DFT results

[r²SCAN] Au₂CdI₄ in I4̄2m: volume per atom = 37.0 Å³/atom
[rev-vdW-DF2] wurtzite indium arsenide in P6₃mc, +1.6% uniaxial strain along [0001]: volume per atom = 29.9 Å³/atom [experiment: unstrained InAs (F-43m): volume 27.79 Å³/atom (diffraction)]